Calculated properties

crystal, symmetry, system, method, result, experimental value
HfTaTi2O8, Pmmm, +1% biaxial strain in the (001) plane, DFT-PBEsol, magnetic moment per atom 0.05 μB/atom, -
BiSbTe₃, -, 2D sheet, DFT (LDA), "calculated direct gap Eg,dir 1.018 eV", -
CsCd₄P₃, No. 166, -, DFT-r2SCAN, direction-averaged hole mass mh (harmonic mean) 0.150 mₑ; Hill shear modulus 24.15 GPa; Hill-averaged Young's modulus 61.30 GPa; C11 89.95 GPa; C12 35.78 GPa, -
WTiS₃Se, No. 156, at a pressure of 6 GPa, rev-vdW-DF2, volume per atom 17.2 Å3/atom, -
TaSnPt₂S₈, No. 10, -, r2SCAN+rVV10, density of states N(E) averaged over approximately EF ± 0.4 eV 0.468 states/eV per atom, -
HfSn₃O₈, No. 65, -, DFT-PBEsol, mass per unit volume 7.462 g/cm³; mean nearest-neighbour distance 2.069 Å; cell parameter a 6.760 Å; unit cell dimension b 6.784 Å; unit-cell edge length c 6.430 Å; average nearest-neighbor distance at the 6-coordinate Sn site 2.074 Å, -
Pt₂SiO₄, No. 227, -, DFT-PBEsol, formation energy from the elements -0.66 eV atom⁻¹, -
alpha-Fe, -, -, revPBE, volume per atom 11.6 Å3/atom, volume 11.84 Å³/atom (diffraction)